Formula, Symmetry, System, Theory, Remark, Result, experiment
Zn2CdMg3O6, "P3m1, #156", "neutral antisite Mg on the Zn sublattice (MgZn) (site 1 of 2), 36-atom supercell, referenced to the pure elements", r²SCAN+D3(BJ), doubtful: it includes the strain energy of another functional's geometry, defect formation energy -2.57 eV, -
AuSn2, Pbca, "neutral Sn vacancy (site 1 of 2), 24-atom cell, Sn-rich", MACE-MPA-0 (machine-learned potential), -, defect formation energy 0.74 eV, -
Sn3TaSe8, "C2/m, #12", "nanosheet, 1-layer-thick film", r²SCAN+D3(BJ), -, theoretical band gap 0.00 eV, -
Mo2WGe4Si2, "C2/m, #12", "(001) face, film 18.7 angstroms in thickness", GGA-PBEsol, -, density of states within about 0.2 eV of the Fermi level 0.363 states/eV per atom, -
NbLaGe3, "P63/mmc, #194", -, SevenNet-0 (machine-learned potential), -, shear modulus (Hill average) 28.16 GPa; Young's modulus (Hill average) 76.89 GPa; elastic constant C11 168.7 GPa; elastic constant C12 85.11 GPa; elastic constant C13 61.90 GPa; elastic constant C33 121.7 GPa, -
Ge5C, "P3m1, #156", "(11-20) face, film 5.7 angstroms in thickness", LDA, doubtful: it includes the strain energy of another functional's geometry, surface energy 0.64 J/m2, -
body-centered cubic K, -, -, WC, -, density of states within about 0.2 eV of the Fermi level 0.757 states/eV per atom; mean Fermi velocity 8.329 10⁵ m/s, -
AlInSb2, "R3m, #160", "(11-20) face, film 9.0 angstroms in thickness", GGA-PBE, doubtful: it includes the strain energy of another functional's geometry, surface energy 0.39 J/m2, -
MgTe, "Fm-3m, #225", "(110) face, film 8.4 angstroms in thickness", PBEsol+D3(BJ), -, electron affinity 3.93 eV, -
TiSSe, "P3m1, #156", "nanosheet, 1-layer-thick film", LDA, -, cleavage energy 0.30 J/m2, -
HfZrO4, I41/a, "(110) surface, 7.1 Å film", GGA-PBEsol, -, ionization energy 5.85 eV, -
β-InSe, -, "nanosheet, number of layers: 3", HSE06@PBE, -, theoretical band gap 1.48 eV, "InSe (P63/mmc): band gap 1.34 eV (as the energy of the lowest free exciton, at 17 K, by optical absorption, on a single crystal)"